Q: What does r2SCAN give for Fe5Al8 (I-43m)?
A: The √⟨u²⟩ per Cartesian component for Fe at 0 K is 0.042 Å and the √⟨u²⟩ per Cartesian component for Al at 0 K is 0.054 Å.

Q: What does r²SCAN and r²SCAN+rVV10 give for BiAlTe3 (P2_1/m, monoclinic)?
A: The high-frequency relative permittivity is 10.4, the ε_ionic is 13.9, the refr. index is 3.22, the Δn is 0.893, the electronic zero-frequency reflectivity R(0) is 0.277 and the electronic polarizability is 33.2 Å³ per formula unit.

Q: What does r2SCAN give for the O 1s core level of Li4TaNb3O12 (R3) (reference: IrO2, in space group 136)?
A: The BE relative to the VBM is 527.54 eV, the core-level binding energy shift is -2.46 eV, the initial-state contribution to the binding energy shift is -3.84 eV and the final-state part of the XPS binding energy shift is 1.38 eV.

Task: estimate the r2SCAN result for Ba2Mg17 (R-3m, rhombohedral).
Answer: mean Ba on-site force constant 50 N/m and mean Mg on-site force constant 47 N/m

Q: What does HSE06 + SOC give for AgAuIn2O4 (P-6m2, hexagonal)?
A: The intrinsic σ/τ at 600 K is 0.040 ×10¹⁸ per Ω m s and the intrinsic σ/τ at 900 K is 0.43 ×10¹⁸ per Ω m s.

Task: estimate the r2SCAN result for Sr2AuF6 (Cmce, orthorhombic).
Answer: phonon free energy at 50 K 39 meV per atom, phonon free energy at 100 K 36 meV per atom, phonon free energy at 200 K 20 meV per atom, phonon free energy at 298 K -6 meV per atom, phonon free energy at 600 K -127 meV per atom and phonon free energy at 1000 K -346 meV per atom

Task: estimate the r²SCAN + SOC result for holes in Cu6TaVS8 (P-4m2) (remark: The undoped crystal's own electrons and holes change the coefficient by 10 μV/K or more up to 10¹⁸ per cm³ at 900 K, and the second set's often at heavier doping and lower temperature too. Those values hang on the gap, and on giving electrons and holes the same relaxation time. r2SCAN usually makes a gap too narrow. HSE06 gives these bands a gap of 2.14 eV).
Answer: maximum power factor divided by relaxation time at 300 K 15 ×10¹⁰ W/(m K² s), maximum power factor divided by relaxation time at 600 K 35 ×10¹⁰ W/(m K² s) and maximum power factor divided by relaxation time at 900 K 44 ×10¹⁰ W/(m K² s)

Task: estimate the r2SCAN result for Y4Al2O9 (P2_1/c, monoclinic) (absolute temperature 300 K).
Answer: ω at 50% κ_ph accumulation 48 cm⁻¹ and ω at 90% κ_ph accumulation 232 cm⁻¹

Task: estimate the r²SCAN + SOC result for electrons in Li4NCl (R-3m).
Answer: maximum power factor divided by relaxation time at 300 K 8.7 ×10¹⁰ W/(m K² s), maximum power factor divided by relaxation time at 600 K 26 ×10¹⁰ W/(m K² s) and maximum power factor divided by relaxation time at 900 K 50 ×10¹⁰ W/(m K² s)

Q: What does r²SCAN + SOC give for electrons in Ag2PdP2O7 (C2/c)?
A: The maximum power factor divided by relaxation time at 300 K is 9.3 ×10¹⁰ W/(m K² s), the maximum power factor divided by relaxation time at 600 K is 15 ×10¹⁰ W/(m K² s) and the maximum power factor divided by relaxation time at 900 K is 16 ×10¹⁰ W/(m K² s).

Task: estimate the r²SCAN+rVV10 and r²SCAN result for Ba2BiAlSe5 (Cmc21).
Answer: average LO phonon energy 19 meV

Q: What does r2SCAN give for kyanite-type Al2GeO5 (P-1) (at 300 K)?
A: The ω at 50% κ_ph accumulation is 94 cm⁻¹ and the ω at 90% κ_ph accumulation is 178 cm⁻¹.

Task: estimate the r²SCAN+rVV10 result for IrTe2 (P-3m1).
Answer: calculated E_g^SOC 0.00 eV
Experimentally, IrTe2 (C2/m) has a band gap of 0 eV (a metal, no gap).

Task: estimate the r²SCAN+U and HSE06 result for MgCrBO4 (Pnma, orthorhombic).
Answer: max. polar LO freq. 1160 cm⁻¹

Task: estimate the r2SCAN result for CaHfV2O8 (I-4m2, tetragonal).
Answer: r.m.s. amplitude of thermal vibration of Ca along the c-axis at T = 298 K 0.071 Å, 298 K rms displacement ⟨u_⊥c²⟩^(1/2) of calcium atoms 0.075 Å, r.m.s. amplitude of thermal vibration of Hf along the c-axis at T = 298 K 0.060 Å, 298 K rms displacement ⟨u_⊥c²⟩^(1/2) of hafnium atoms 0.069 Å, r.m.s. amplitude of thermal vibration of V along the c-axis at T = 298 K 0.058 Å and 298 K rms displacement ⟨u_⊥c²⟩^(1/2) of vanadium atoms 0.069 Å

Q: What does r2SCAN give for YNbRh2Bi2 (Pmn2_1, orthorhombic) (absolute temperature 300 K)?
A: The κ_L,a is 6.4 W m⁻¹ K⁻¹, the lattice thermal conductivity κ_l in the b direction is 5.0 W m⁻¹ K⁻¹ and the c-axis phonon thermal conductivity k_ph is 6.4 W m⁻¹ K⁻¹.